Calculated properties

trigonal Bi₂LaLi₃ [P-3m1, no. 164], (0001)-plane biaxial strain: +2%, cell clamped out of plane / r2SCAN+D3(BJ)-ATM (remark: without LO-TO splitting) / highest optical phonon frequency at Γ 333 cm-1
trigonal ZrHfSiN₃ [P3m1, no. 156] / SevenNet-l3i5 (machine-learned potential) (remark: without LO-TO splitting) / highest optical phonon frequency at Γ 724 cm-1
CuPt-ordered AlGaAs₂ [R3m, no. 160], external pressure of 1.5 GPa / r²SCAN (remark: without LO-TO splitting) / highest optical phonon frequency at Γ 372 cm-1
RhNi4 [R-3m] / PET-OMat-S (machine-learned potential) (remark: without LO-TO splitting) / highest optical phonon frequency at Γ 285 cm-1
Cs2PtC2 [P-3m1], +4.5% uniaxial strain along [0001] / GGA-PBEsol (remark: without LO-TO splitting) / highest optical phonon frequency at Γ 1696 cm-1 [lab value: unstrained Cs2PtC2 (P-3m1): highest zone-centre phonon 1835 cm⁻¹ (powder, Raman)]
AuAlGa [F-43m] / MACE-MPA-0 (machine-learned potential) (remark: without LO-TO splitting) / highest optical phonon frequency at Γ 216 cm-1
orthorhombic Mn₂LiInO₄ [Pmm2, no. 25] / SevenNet-0 (machine-learned potential) (remark: without LO-TO splitting) / highest optical phonon frequency at Γ 483 cm-1
trigonal HfSi₄C₅ [P3m1, no. 156] / PET-MAD-S 1.6 (machine-learned potential) (remark: without LO-TO splitting) / highest optical phonon frequency at Γ 895 cm-1
SnSb₂Te₄, nanosheet, strained -1.2% along both in-plane axes / GGA-PBE (remark: without LO-TO splitting) / highest optical phonon frequency at Γ 167 cm-1
wurtzite AlN / GGA-PBE (remark: without LO-TO splitting) / highest optical phonon frequency at Γ 710 cm-1 [lab value: AlN (F-43m): highest zone-centre phonon 646 cm⁻¹ (film, infrared spectroscopic ellipsometry)]
cubic FeNbSb [F-43m, no. 216] / MACE-MPA-0 (machine-learned potential) (remark: without LO-TO splitting) / highest optical phonon frequency at Γ 215 cm-1
orthorhombic ZnMg₃O₄ [Cmmm, no. 65] / PET-OMat-S (machine-learned potential) (remark: without LO-TO splitting) / highest optical phonon frequency at Γ 546 cm-1